Computed values

Na₈Li₂O₅ (R-3m) by the RPA on the volume (on PBEsol's orbitals) => volume by the RPA 12.91 Å³ per atom
CdZnTe₂ (P-4m2) by the RPA on the volume (on PBEsol's orbitals) => volume by the RPA 31.25 Å³ per atom
SnS₂ (Fd-3m) by the RPA on the volume (on PBEsol's orbitals) => volume by the RPA 22.95 Å³ per atom
Mg2HgF6 (P-31m) by the RPA on the volume (on PBEsol's orbitals) => volume by the RPA 12.66 Å³ per atom
Li6Si2O7 (P-421m) by the RPA on the volume (on PBEsol's orbitals) => volume by the RPA 9.62 Å³ per atom [lab value: volume = 9.68 Å³/atom (diffraction)]
KZnSb (P6₃/mmc) by the RPA on the volume (on PBEsol's orbitals) => volume by the RPA 30.65 Å³ per atom [lab value: volume = 31.24 Å³/atom (diffraction)]
anticotunnite Na₂S by the RPA on the volume (on PBEsol's orbitals) => volume by the RPA 21.14 Å³ per atom [lab value: Na2S (Fm-3m): volume = 23.39 Å³/atom (diffraction)]
Cs₂TeCl₄F₂ (I4/mmm) by the RPA on the volume (on PBEsol's orbitals) => volume by the RPA 29.22 Å³ per atom
Li₇MgN₃ (R-3m) by the RPA on the volume (on PBEsol's orbitals) => volume by the RPA 9.07 Å³ per atom
Mg2ZnN2 (I4/mmm) by the RPA on the volume (on PBEsol's orbitals) => volume by the RPA 16.13 Å³ per atom
RbKCl₂ (R-3m) by the RPA on the volume (on PBEsol's orbitals) => volume by the RPA 32.72 Å³ per atom
Cs4HgSb2 (R-3m) by the RPA on the volume (on PBEsol's orbitals) => volume by the RPA 53.09 Å³ per atom
Ba2BiAt (R-3m) by the RPA on the volume (on PBEsol's orbitals) => volume by the RPA 46.76 Å³ per atom
NaCuAl₂O₄ (P-3m1) by the RPA on the volume (on PBEsol's orbitals) => volume by the RPA 9.84 Å³ per atom
Na₂Zn₂O₃ (P2₁/c) by the RPA on the volume (on PBEsol's orbitals) => volume by the RPA 12.96 Å³ per atom [lab value: volume = 12.91 Å³/atom (diffraction)]
Rb₅I₃BrCl (R3m) by the RPA on the volume (on PBEsol's orbitals) => volume by the RPA 43.93 Å³ per atom